Computed values

## RbLi2AsBr6 (R-3, rhombohedral)
SCAN+rVV10 results
remark: doubtful
mean electron mass: 0.95 m_e

## post-perovskite MgGeO3
DFT-LDA results
volume: 9.0 Å³/atom
lab value: MgGeO3 (C2/c): volume = 10.88 Å³/atom (293 K, diffraction)

## Mg2Zn2Se3Te (Cm, monoclinic)
WC results
remark: doubtful: it includes the strain energy of another functional's geometry
energy of formation: -0.75 eV/atom

## Ti3Ir2CoAl3 (P-62m, hexagonal)
r2SCAN meta-GGA results
lowest optical phonon at the zone centre (negative if imaginary): 98.56 cm⁻¹

## ZnSiN2 (R3m, rhombohedral)
PET-MAD-S 1.6 (machine-learned potential) results
bulk modulus: 186 GPa

## Ta3Ga2B2 (Immm, orthorhombic)
HSE12 results
volume: 13.1 Å³/atom

## Al3BN2P2 (P-4m2, tetragonal), under biaxial strain of +1.6% in the (001) plane
DFT-LDA results
lowest optical phonon at the zone centre (negative if imaginary): 175.1 cm⁻¹

## Ca2Ga4SO7 (R3m, rhombohedral)
HSE06 hybrid DFT results
calculated band gap: 3.41 eV

## AgGa3As2Te2 (P-4m2, tetragonal)
HSE06 hybrid DFT results
density: 5.614 g/cm³
mean distance to the nearest neighbour: 2.559 Å
lattice constant a: 4.145 Å
lattice constant c: 12.43 Å
mean distance from the Ag site to its 4 nearest neighbours: 2.776 Å

## Ta2Co (I4/mcm, tetragonal), ε_biax = +2% in the (110) plane, all other strains zero
DFT (PBEsol) results
remark: doubtful: the average over energy may be far from the value at the Fermi level itself, and can even change the other way
density of states within about 0.2 eV of the Fermi level: 0.901 states/eV per atom

## ZnO (F-43m), +1.6% biaxial strain in the (110) plane
vdW-DF2 results
energy relative to the unstrained cell: 4.062 meV/atom
mean in-plane stress, positive in tension: 3.230 GPa

## HfZn2Sb (I-4m2, tetragonal)
MACE-MPA-0 (machine-learned potential) results
remark: without LO-TO splitting
top optical phonon: 166 cm-1

## Ti2Co (I4/mmm, tetragonal), P = 4 GPa
HISS results
lowest optical phonon at the zone centre (negative if imaginary): 246.3 cm⁻¹

## HgSnBiAs (I212121)
DFT-LDA results
energy of formation: 0.09 eV/atom

## CaO, under biaxial strain of +1.6% in the (111) plane
DFT (PBEsol) results
volume: 13.8 Å³/atom
lab value: unstrained CaO (Fm-3m): volume = 13.95 Å³/atom (298 K, diffraction)

## BaRh2Zn3 (P6/mmm, hexagonal)
DFT (PBEsol) results
volume: 18.3 Å³/atom